Computed values

Compound & Symmetry & System & Functional & Remark & Result & lab value \\
\hline
Co$_{4}$Pd$_{5}$ & I4/mmm & - & MACE-MPA-0 (machine-learned potential) & - & bulk modulus B$_{0}$ 174 GPa & - \\
Ga$_{2}$BP$_{3}$ & P3m1 & - & LDA (VWN) & - & calculated band gap 0.80 eV & - \\
SrCaPd$_{2}$Au$_{8}$ & Imm2 & - & HSE & - & density of states within about 0.4 eV of the Fermi energy 0.234 states/eV per atom; mixing enthalpy with respect to P$\bar{6}$m2 SrPdAu$_{4}$ and P$\bar{6}$m2 CaPdAu$_{4}$ -1.155 meV/atom & - \\
Mg$_{3}$Zn$_{2}$O$_{5}$ & R$\bar{3}$m & +1.6% biaxial strain in the (0001) plane, other dimensions held & HSE & - & calculated band gap 4.49 eV & - \\
Sr2CuO3 & Immm & +2.4% biaxial strain in the (001) plane & HSE & without LO-TO splitting & highest optical phonon frequency at Γ 511 cm^-1 & - \\
Fr$_{2}$Na$_{3}$Cl$_{5}$ & C2/m & - & PET-MAD-S 1.6 (machine-learned potential) & - & Debye temperature from elastic constants 157.8 K & - \\
CaZnP & C2/m & - & LDA & - & hole effective mass m$_{h}$* harmonically averaged over directions 1.272 mₑ & - \\
TiTe & Pnma & - & HSE & - & average volume per atom 21.2 Å^3/atom & TiTe (P63/mmc): volume = 20.34 Å³/atom (diffraction) \\